Simulation summary

Pd₃Co (100) surface [I4/mmm, #139], 5.7 Å thick layer / r2SCAN / magnetic moment per atom: 0.79 μB per atom
Hg₃BeS₄ (100) surface [I-42m, #121], 8.4 Å thick layer / HSE06 / calculated minimum direct band gap: 1.842 eV
Nb₂Na₂Se₃S (11-20) surface [P3m1, #156], 3.5 Å thick layer / PET-OMAD-S (machine-learned potential) / γ_surf: 0.85 J/m2
Fe₂USi₂ (100) surface [I4/mmm, #139], 7.8 Å thick layer / r2SCAN (remark: doubtful) / magnetic moment per atom: 0.22 μB per atom
MoV₂ (110) surface [I4/mmm, #139], 12.8 Å thick layer / r2SCAN / γ_surf: 2.72 J/m2
WYC₂ (110) surface [Pnma, #62], 7.2 Å thick layer / r²SCAN+D3(BJ)-ATM / DOS within ~0.2 eV of EF: 0.383 states/eV per atom
ZnNiY₂O₆ (11-20) surface [R-3, #148], 10.9 Å thick layer / HSE06 / electron affinity (EA): 5.20 eV
Y₂Ge₃ [Immm, #71], Va_Ge⁰ (9-fold site), supercell of 25 atoms / r2SCAN / DOS within ~0.4 eV of EF: 0.344 states/eV per atom
MgRb₂CsBr₅ [Immm, #71], Ca_Rb, substitution level 1/8 / DD-r²SCANH (remark: doubtful) / net spin magnetisation per cell: 1 μB
Al₃Cu₂RhZr₃ [P-62m, #189] / PBEsol / bulk modulus: 141 GPa
SiTe₂, Al_Si in a sheet, substitution level 1/8 / PET-OMAD-S (machine-learned potential) / substitution energy E_sub: -0.71 eV
TeSeO₄ [C222₁, #20] / r2SCAN / V/N: 14.4 A^3/atom [experimental value: TeSeO4 (P1): volume = 15.14 Å³/atom (diffraction)]
VNb₂TaN₄ (11-20) surface [P-6m2, #187], 5.8 Å thick layer / MACE-MPA-0 (machine-learned potential) / γ_surf: 2.16 J/m2
BiSn₂In₂Sb [P-4m2, #115] / r2SCAN / V/N: 33.0 A^3/atom
η2-CuAl [C2/m, #12], Ga_Al (next to 5 Al and 6 Cu), substitution level 1/15 / PBEsol / substitution energy E_sub: 0.21 eV
LaN2 [Fm-3m], (110) surface, 4.1 Å film / MS-PBEl / DOS within ~0.2 eV of EF: 0.721 states/eV per atom